Computed values

Y2CoGa2 (C2/m) by optPBE-vdW → DOS within ~0.4 eV of EF 0.839 states/eV per atom
FeNiSnO4 (Imma) by DFT (r2SCAN) (remark: doubtful: the average over energy may be far from the value at the Fermi level itself, and can even change the other way) → DOS within ~0.4 eV of EF 0.180 states/eV per atom
monoclinic CaSn2Br6 (C2/m, No. 12), nanosheet, 3-layer by DFT (LDA) → IP 6.68 eV
tetragonal MnPd14Ag (P4/mmm, No. 123), neutral Pd vacancy (V_{Pd}) (site 3 of 5), periodic cell with 32 atoms by MS-PBEl → DOS within ~0.4 eV of EF 1.219 states/eV per atom, degree of spin polarisation around EF -11.45 %, total spin magnetic moment of the cell 16.36 Bohr magnetons, largest single-site spin moment (m_max) 4.172 Bohr magnetons
trigonal Co5Ag3 (P3m1, No. 156), Zn incorporated on the Co sublattice (Zn_{Co}) (site 5 of 5), with 20% zinc by r2SCAN+SOC → DOS within ~0.4 eV of EF 0.690 states/eV per atom, total spin magnetic moment of the cell 7.362 Bohr magnetons, largest single-site spin moment (m_max) 1.953 Bohr magnetons, maximum absolute site-resolved orbital moment m_orb 0.110 Bohr magnetons
orthorhombic manganese dioxide (Pnnm, No. 58) by HISS → largest single-site spin moment (m_max) 2.693 Bohr magnetons; vs experiment: MnO2 (rutile, P42/mnm): ordered moment = 2.34 μB (for Mn, neutron scattering)
trigonal Ti2TaW2N5 (P3m1, No. 156), S incorporated on the N sublattice (S_{N}) (next to 3 Ta and 3 Ti), sublattice concentration 1/20 by DFT (r2SCAN) → a 2.912 angstrom, lattice parameter c 14.10 angstrom, average distance from the dopant site to its 6 nearest neighbors 2.312 angstrom, volume change per atom 2.343 %
rhombohedral Ga4AlAs4Sb (R3m, No. 160), neutral Al antisite on the Ga site (Al_{Ga}) (site 4 of 4), relative to the pure elements, supercell of 30 atoms by r2SCAN+rVV10 (remark: doubtful: it includes the strain energy of another functional's geometry) → E_f -0.33 eV
Ti2TlInSn2 (Pm) by AM05 (remark: doubtful: it includes the strain energy of another functional's geometry) → ΔH_mix relative to TiInSn (Cmcm) and TiTlSn (Cmcm) 38.30 meV/atom
orthorhombic YWN2 (Pnma, No. 62) by r2SCAN+D3(BJ)-ATM (remark: doubtful: it includes the strain energy of another functional's geometry) → heat of formation -1.32 eV per atom
rhombohedral InAlSe3 (R3m, No. 160), nanosheet, 1-layer by PET-OMAD-S+D3(BJ) (machine-learned potential) → heat of formation -0.50 eV per atom
orthorhombic Ga2AsSb (Pmn2_1, No. 31), (100)-oriented surface, slab thickness = 8.3 Å by DFT (PBEsol) → E_vac − E_CBM 4.01 eV
rhombohedral Sc2BiSe (R-3m, No. 166), Ta incorporated on the Sc sublattice (Ta_{Sc}), sublattice concentration 1/14 by DFT (PBEsol) → DOS within ~0.4 eV of EF 0.464 states/eV per atom
Ti3MoCo2Si3 (Amm2) by PBEsol+SOC → DOS within ~0.2 eV of EF 0.581 states/eV per atom
CaZnIn5 (P4/mmm), Y substituting for Ca, 1 in 4 by DFT (r2SCAN) → a 4.796 angstrom, lattice parameter c 7.519 angstrom, average distance from the dopant site to its 14 nearest neighbors 3.377 angstrom, volume change per atom -0.757 %
GaSe (P-6m2), Rh substituting for Ga (site 1 of 2), 1 in 16 by r2SCAN+D3(BJ) (remark: doubtful) → total spin magnetic moment of the cell 0.222 Bohr magnetons, largest single-site spin moment (m_max) 0.150 Bohr magnetons
trigonal Zr3S4Se2 (P-3m1, No. 164), Te incorporated on the Se sublattice (Te_{Se}), sublattice concentration 1/14 by PET-OMAD-S+D3(BJ) (machine-learned potential) → energy of substitution 0.73 eV
Ca6Mg2O (Fm-3m), (111) surface, 11.7 Å film by MACE-MPA-0 (machine-learned potential) → specific surface energy 0.43 J m-2
tetragonal Sc4ZrRu5 (P4/mmm, No. 123) by DFT (PBEsol) → compression modulus 164 GPa
trigonal bismuth selenobromide (P3m1, No. 156), nanosheet, 2-layer by DFT (LDA) (remark: doubtful) → IP 5.91 eV
NbNi2Si2 (I4/mmm), Cu substituting for Ni, 1 in 10 by vdW-DF-cx → DOS within ~0.4 eV of EF 0.509 states/eV per atom
tetragonal TaMo7 (P4/mmm, No. 123), neutral C interstitial (C_{i}), periodic cell with 32 atoms by BEEF-vdW → DOS within ~0.4 eV of EF 0.611 states/eV per atom
tetragonal Nb2MoNi (P4/mmm, No. 123) by DFT (PBEsol) → stiffness matrix element C13 144.4 GPa, stiffness matrix element C33 329.4 GPa, stiffness matrix element C44 49.96 GPa, Poisson's ratio (Voigt–Reuss–Hill average) 0.366, isotropic aggregate VP 5.681 km/s, shear sound speed (polycrystalline) 2.609 km/s
monoclinic SnPt2SSe5 (Cm, No. 8) by r2SCAN+D3(BJ) → avg. distance from Se to its 3 NNs 2.583 angstrom